Simulation summary

## FrKI2 (R-3m), -1.5% biaxial strain in the (0001) plane
r²SCAN results
static k value: 5

## ordered CaSe0.25Te0.75 (Cmmm), +3% strain along the [010] axis, no transverse cell relaxation
r²SCAN results
static k value: 13

## BaLu2S4 (Fd-3m)
PBEsol results
static k value: 14

## 6H-silicon carbide (P6_3mc), (11-20) biaxial strain, ε = +3%
PBEsol results
static k value: 11
experiment: unstrained SiC (6H, P63mc): static permittivity 9.6 (298 K)

## Al2SrTe4 (I422), (001) biaxial strain, ε = -0.75%
r²SCAN results
static k value: 11

## Al2CuLiSe4 (I-4)
LDA results
static k value: 9

## double perovskite Sr2AlTaO6 (Fm-3m), +2% biaxial strain in the (110) plane
r²SCAN results
static k value: 28
experiment: unstrained Sr2AlTaO6 (Fm-3m): static permittivity 12

## potassium selenide (K2Se) (Fdd2)
PBEsol results
static k value: 8

## potassium hexafluorotantalate (KTaF6) (Fm-3m)
PBEsol results
static k value: 4

## LaYTl2S4 (P2/m), +0.8% biaxial strain in the (001) plane
r²SCAN results
static k value: 25

## Mg2HfZrN4 (P2/m)
PBEsol results
remark: doubtful
static k value: 44

## ordered Ba0.5Ca0.5Se (P6_3/mmc)
r²SCAN results
static k value: 11

## OSb2Sr4 (I4mm), (001) biaxial strain, ε = -1.2%
r²SCAN results
static k value: 19

## ordered Ba0.5Sr1.5MgSb2 (Cm)
r²SCAN results
static k value: 15

## Al4GeO8 (C2/m)
PBEsol results
static k value: 9

## zinc metasilicate (ZnSiO3) (R3c)
r2SCAN+D3(BJ) results
static k value: 25

## NO2TiY (I2_12_12_1)
r2SCAN+D3(BJ) results
static k value: 111

## orthorhombic tantalum(V) nitride
r²SCAN results
static k value: 43

## barium metatantalate (BaTa2O6) (P4/mmm)
PBEsol results
static k value: 102
experiment: BaTa2O6 (phase not stated): static permittivity 22 (film)

## rhombohedral aluminum carbide, [0001], [11-20] shear strain component = +5.4%
PBEsol results
static k value: 18

## LiRhSnTi (F-43m)
PBEsol results
static k value: 33

## Cl3GeNa (R3c), +2.25% biaxial strain parallel to (0001), zero out-of-plane strain
r²SCAN results
static k value: 4

## HfO4Sn (C2/c), (100) biaxial strain, ε = +0.75%
r²SCAN results
static k value: 21

## Ga2SSi (I-42d), +2% strain along the [100] axis, no transverse cell relaxation
PBEsol results
remark: doubtful
static k value: 16

## CsTaOBr3Cl (P1)
PBEsol results
static k value: 9

## cubic spinel zinc germanate
r²SCAN results
static k value: 12
experiment: Zn2GeO4 (R-3): static permittivity 7.02 (polycrystal, infrared dispersion analysis)

## AgF6GaSn (P3), (0001) biaxial strain, ε = +3%
r²SCAN results
static k value: 30

## Al2AsSb (P-4m2)
PBEsol results
remark: doubtful
static k value: 13

## HfO8Si2Sn (Cmmm)
PBEsol results
static k value: 16

## LiNa2PSe4 (I-4)
r²SCAN results
static k value: 14

## LaNaTe2 (R-3m)
r²SCAN results
static k value: 14

## O4PbZr (Cmmm)
PBEsol results
remark: doubtful
static k value: 24